{"compound": "Ti7Al2O15", "space_group": "No. 12", "method": "r2SCAN+DMFT at 600 K with a fixed double counting", "magnetic ions' share of the states at the poorer edge of the gap by DMFT, taken as 0 if there is no gap or a wide band sets it [%]": 0.00}
{"compound": "AlSiCN", "space_group": "No. 31", "method": "diffusion Monte Carlo on cohesion (with LDA's fixed nodes)", "cohesive energy by diffusion Monte Carlo [eV per atom]": 6.12}
{"compound": "PtGeSe", "space_group": "No. 29", "method": "HSEsol", "theoretical least direct gap [eV]": 1.54, "theoretical band gap with spin-orbit coupling [eV]": 1.00, "density [g/cm³]": 10.74, "energy above competing phases [meV/atom]": -204, "measured": "density = 10.57 g/cm³ (X-ray density)"}
{"compound": "AlAg2BS4", "space_group": "No. 82", "method": "DFT-HSE06", "theoretical least direct gap [eV]": 3.41, "theoretical band gap with spin-orbit coupling [eV]": 3.22}
{"compound": "WC-type ZrTe(21-31) slab", "method": "DFT-r2SCAN", "surface energy [J/m²]": 0.95}
{"compound": "NbSi(010) slab", "space_group": "No. 63", "method": "DFT-r2SCAN", "work function [eV]": 4.56}
{"compound": "B1 ScSb", "method": "DFT-PBEsol", "density [g/cm³]": 5.67, "energy above competing phases [meV/atom]": -122, "states at Fermi level [per eV per atom]": 0.19}
{"compound": "CaV2O(PO4)2", "space_group": "Pnma", "method": "r2SCAN+U", "volume [Å³ per atom]": 12.0, "measured": "volume = 11.91 Å³/atom (diffraction)"}